Computed values

selenium in P3121 (under 4 GPa) was studied in DFT (PBEsol), where its average volume per atom equals 21.6 A^3/atom. When Se (P21/c) at ambient pressure is measured, the volume is 30.13 Å³/atom (diffraction).